tetragonal RbGaCuAs<sub>2</sub> (P-4m2), external pressure of 6 GPa
functional: PET-MAD-S 1.6 (machine-learned potential)
atomic volume: 23.3 Å³/atom

rhombohedral BaCO<sub>3</sub> (R3m)
functional: DFT-PBE
atomic volume: 15.9 Å³/atom
lab value: BaCO3 (Pnma): volume = 15.19 Å³/atom (diffraction)

PbSrPt2O6 (P-6m2)
functional: DFT (r2SCAN)
atomic volume: 14.2 Å³/atom

CuPt-ordered Ga2PAs (R3m)
functional: DFT-PBE
atomic volume: 22.3 Å³/atom

NiCo3Si8 (R-3m), at 4 GPa
functional: DFT (LDA)
atomic volume: 12.1 Å³/atom

delta′-Ti<sub>2</sub>N, ε<sub>biax</sub> = -0.75% in the (001) plane
functional: GFN1-xTB (tight binding)
atomic volume: 12.2 Å³/atom
lab value: unstrained Ti2N (I41/amd): volume = 12.58 Å³/atom (diffraction)

Y2TaNbO8 (C2), -0.75% uniaxial strain along [001]
functional: DFT-PBEsol
atomic volume: 12.0 Å³/atom

Cd2Ag3In3 (P-6m2)
functional: PET-MAD-S 1.6 (machine-learned potential)
atomic volume: 20.8 Å³/atom

hexagonal LaYBr<sub>3</sub>Cl<sub>3</sub> (P-6)
functional: PET-MAD-S 1.6 (machine-learned potential)
atomic volume: 27.4 Å³/atom

cubic PdCoNi<sub>2</sub> (F-43m)
functional: SevenNet-l3i5 (machine-learned potential)
atomic volume: 12.1 Å³/atom

Li2AgBi (F-43m), +1.5% uniaxial strain along [001]
functional: DFT (r2SCAN)
atomic volume: 19.5 Å³/atom
lab value: unstrained Li2AgBi (F-43m): volume = 19.10 Å³/atom (diffraction)

barium lanthanum ruthenium oxide (Ba2LaRuO6) (No. 2)
functional: DFT (r2SCAN)
atomic volume: 15.7 Å³/atom
lab value: volume = 15.59 Å³/atom (diffraction)

monoclinic Ga<sub>4</sub>Al<sub>2</sub>P<sub>5</sub>Sb (Cm), ε<sub>biax</sub> = +0.8% in the (010) plane
functional: DFT-PBEsol
atomic volume: 21.7 Å³/atom

trigonal Au<sub>4</sub>In<sub>2</sub>Pd<sub>3</sub>Sb<sub>3</sub> (P3m1)
functional: MACE-MPA-0 (machine-learned potential)
atomic volume: 23.7 Å³/atom

orthorhombic GaAlPBi (Pmm2)
functional: DFT-PBE
atomic volume: 26.5 Å³/atom

SrZrO3 (Amm2)
functional: MACE-MPA-0 (machine-learned potential)
atomic volume: 14.9 Å³/atom
lab value: SrZrO3 (Pnma): volume = 13.79 Å³/atom (diffraction)